## Hf2ZrTi3N6 [C2/m], at 12 GPa
PBEsol+DMFT results
theoretical E_gap: 0.00 eV

## PdPt2As2 [R-3m]
HSE06 results
electronic DOS in a window of about ±0.2 eV centered on the Fermi energy: 0.324 states/eV per atom

## WRhPtNi [I-4m2]
PET-OMat-S (machine-learned potential) results
elastic constant C44: 139.6 GPa
Poisson's ratio (Voigt–Reuss–Hill average): 0.311
speed of sound (longitudinal, polycrystalline): 5.092 km/s
polycrystalline shear wave velocity: 2.668 km/s
elastic Debye temperature θ_D: 368.7 K

## InSiCN [P3m1]
TM results
theoretical E_gap: 1.58 eV

## B7P3As2Sb2 [R3m]
PBEsol results
formation energy from the elements: 0.01 eV/atom

## Hf2InAlC [P4/mmm]
PET-OMAD-S (machine-learned potential) results
atomic volume: 16.5 Å³ per atom

## ScSb2SeS3Br [Cm]
optB88-vdW results
remark: doubtful: it includes the strain energy of another functional's geometry
enthalpy of mixing ΔH_mix from the C2/m end members ScSb2S4Br and ScSb2Se4Br: -8.046 meV/atom

## InHgBi2As2 [Pm]
PBEsol results
crystal density: 9.309 g/cm3
average nearest-neighbor distance: 2.860 Å
unit-cell parameter a: 5.482 Å
unit-cell parameter b: 4.088 Å
lattice parameter c: 7.030 Å
β (conventional cell): 90.92 °

## TiAlAg2 [Cmcm]
PBEsol results
bulk elastic modulus: 124 GPa

## MgHg3S2Se2 [Fmm2]
r²SCAN results
remark: without LO-TO splitting
maximum zone-center phonon frequency (no LO-TO splitting): 330 1/cm

## Mg6ZrO8 [Fm-3m]
PBEsol+U+D3(BJ)-ATM results
lowest zone-center optical phonon frequency (negative if imaginary): 165.8 1/cm
average high-frequency dielectric constant: 3.447
directionally averaged long-wavelength refractive index: 1.857
Δn (n_e − n_o): 0.000

## CrMo3Ru2 [R-3m]
RPA@r²SCAN results
enthalpy of mixing ΔH_mix from the Fd-3m end members Cr2Ru and Mo2Ru: 25.60 meV/atom

## LaTaC2 [R-3m]
LDA results
electronic DOS in a window of about ±0.2 eV centered on the Fermi energy: 0.272 states/eV per atom
mean magnitude of the group velocity on the Fermi surface: 4.214 10⁵ m/s

## MgCd2Cl6 [C2/m]
rVV10 results
average electron effective mass: 0.38 mₑ

## GaBNP [Pmc21], -3.6% uniaxial strain along [100], other dimensions held
HSE06 results
theoretical E_gap: 1.25 eV

## Ca4LaB3O10 [Cm]
GW (G0W0 from HSE06) results
theoretical E_gap: 6.90 eV

## YZn2Ge [P4/mmm]
PBEsol results
bulk elastic modulus: 81 GPa

## ScAlO3 [R3c]
HSE06 results
average electron effective mass: 2.51 mₑ

## Pb2Nb2O7 [Cmc2_1]
HSE06 results
theoretical smallest direct gap: 4.069 eV

## Ca2AuZn3 [Cm]
PET-OMat-S (machine-learned potential) results
atomic volume: 21.6 Å³ per atom

## NaInCl4 [I-4]
r²SCAN results
crystal density: 2.311 g/cm3
average nearest-neighbor distance: 2.439 Å
average distance from the Cl site to its first coordination shell: 2.379 Å

## AgGaGeSe4 [I-4], +1.2% uniaxial deformation along [100]
evGW0@r²SCAN results
theoretical E_gap: 2.41 eV
experiment: unstrained Ag0.5Ga0.5Ge0.5Se2 (alloy, I-42d): band gap 1.85 eV (optical absorption)

## K2SnCd2Te4 [C2/m]
PET-OMat-S (machine-learned potential) results
formation energy from the elements: -0.64 eV/atom

## Zn3STe2 [P3m1]
Stillinger-Weber (force field) results
atomic volume: 25.5 Å³ per atom

## SrCaSc4O8 [F-43m], +0.75% biaxial strain in the (110) plane
r²SCANh results
theoretical E_gap: 5.10 eV

## P4O2S2TeSe [Cm]
HSE06+D3(BJ) results
remark: without LO-TO splitting
maximum zone-center phonon frequency (no LO-TO splitting): 809 1/cm

## Cs4TlBr5 [I4]
MACE-MPA-0 (machine-learned potential) results
atomic volume: 47.9 Å³ per atom

## InGa4PAs4 [Cm]
PET-OMAD-S (machine-learned potential) results
polycrystalline shear wave velocity: 2.580 km/s
elastic Debye temperature θ_D: 299.8 K

## InGaB2N4 [Amm2], +2.4% uniaxial deformation along [010]
TASK results
theoretical E_gap: 2.63 eV

## Fr5CuO2Te [P4/mmm], (110)-plane biaxial strain: -1%
r²SCAN results
atomic volume: 39.8 Å³ per atom

## ScZrZn2 [Fm-3m]
MACE-MPA-0 (machine-learned potential) results
lowest zone-center optical phonon frequency (negative if imaginary): 102.6 1/cm

## Mg2NiCu3 [R-3m]
PBEsol results
bulk elastic modulus: 113 GPa